First-principles data

When MgHf22MoO24N16 in Pmm2 is calculated with r²SCANh, the net magnetic moment is 0.00 μB/atom.

We ran r²SCAN+rVV10 on K4AgBiTe in R3m and found that its bulk modulus is 15 GPa.

When the (011) facet of LiTl3Ag2Mg2Hg2S10 in C222 is calculated with r²SCAN, the ionization energy is 5.92 eV.

We ran DD-RSH-CAM with spin-orbit coupling on YBiO3 in R-3 and found that its theoretical excess of the least direct gap over the band gap by DD-RSH-CAM is 0.08 eV.

When Ga2GeO5 in P-1 is calculated with r²SCAN, the density is 5.74 g/cm³, the energy above competing phases is 12 meV/atom and the cohesive energy is 4.94 eV/atom. Experimentally, Ga2GeO5 (Pnnm) has a density of 4.98 g/cm³.

We ran G0W0 with spin-orbit coupling on As2Se3 in C2/m and found that its theoretical band gap is 1.05 eV. Experiment gives As2Se3 (amorphous) an optical gap of 1.8 eV (300 K, optical absorption).

We ran r²SCAN on Ca4SnO2 in Pnma and found that its formation energy is -1.92 eV/atom.

We ran r²SCAN on Ba3GeO5 in P4/mmm and found that its volume is 16.3 Å³/atom.

When Ni27Cu5Ge31B2 in Pm is calculated with r²SCAN, the volume is 13.4 Å³/atom.

When Ti4SiC3 in P6_3/mmc is calculated with r²SCAN, the bulk modulus is 206 GPa.

When the (011) facet of In3TaO7 in C222_1 is calculated with r²SCAN, the surface energy is 0.78 J/m2.

When natroxalate (Na2C2O4) is calculated with r²SCAN+rVV10, the volume is 11.3 Å³/atom. Experimentally, it has a volume of 11.92 Å³/atom (295 K, diffraction).

When Be2GeSiAs4 in I-4 is calculated with HSE06 with spin-orbit coupling, the theoretical band gap is 1.14 eV.

We ran r²SCAN on the (0001) facet of Ta6In3C4 in P-3m1 and found that its surface energy is 1.11 J/m2.

We ran r²SCAN on Zr31RuO64 in P-42m and found that its volume is 11.2 Å³/atom.

We ran r²SCAN+rVV10 on GdIn15Te8Se16 in Cm and found that its density is 5.06 g/cm³, its energy above competing phases is 49 meV/atom and its cohesive energy is 3.32 eV/atom.

We ran r²SCAN on Ca5Y4Os3O18 in Pc and found that its formation energy is -2.78 eV/atom.

We ran r²SCAN on Cs5TlTa5VF36 in P-1 and found that its shear modulus is 7 GPa and its Young's modulus is 18 GPa.

We ran learned potential, on a structure that it relaxed and DFT didn't on the (10-12) facet of In4Hf9N6 in P-3m1 and found that its adsorption energy of H by a learned potential, on a structure that it relaxed and DFT didn't is -0.72 eV.

We ran r²SCAN on the (120) facet of Ga3TcN4 in Pmn2_1 and found that its surface energy is 1.26 J/m2.

When VCrFeCo3 in P3m1 is calculated with r²SCAN, the net magnetic moment is 1.62 μB/atom.

When CrRhO3 in R-3 is calculated with r²SCAN+U, the formation energy is -1.64 eV/atom.

We ran r²SCAN+rVV10 on K2Sc4SnS8 in C2/m and found that its net magnetic moment is 0.00 μB/atom.

We ran r²SCAN on CsThRu4As4 in P4/mmm and found that its surface energy of the lowest termination of the easiest face is 0.33 J/m².

We ran r²SCAN on the (10-1) facet of Pt9Al in P-1 and found that its surface energy is 1.71 J/m2.

When the (110) facet of ZrPt in P4/nmm is calculated with r²SCAN, the work function is 4.16 eV.

We ran r²SCAN on BaSrLa6Sc4Mg4Ge8H6 in P4mm and found that its theoretical band gap is 0.00 eV.

When the (10-12) facet of YPt2Sn in P6_3/mmc is calculated with r²SCAN, the surface energy is 1.29 J/m2.

When Hf2ON2 in P1 is calculated with r²SCAN, the density is 10.49 g/cm³, the energy above competing phases is -3 meV/atom and the cohesive energy is 7.50 eV/atom.

We ran GGA-PBEsol on the (111) facet of BeAl2C2 in I-42d (remark: may be polar) and found that its surface energy is 2.30 J/m2.

When Na2CuV2O8 in P21 is calculated with r²SCAN+U (remark: the magnetic order is undecided), the largest atomic moment is 0.75 μB, the magnetisation is 0.06 T and the lead of parallel spins over the best other order is 0.0 meV per magnetic atom.

When SnN2 in Pa-3 is calculated with r²SCAN, the shear modulus is 158 GPa and the Young's modulus is 379 GPa.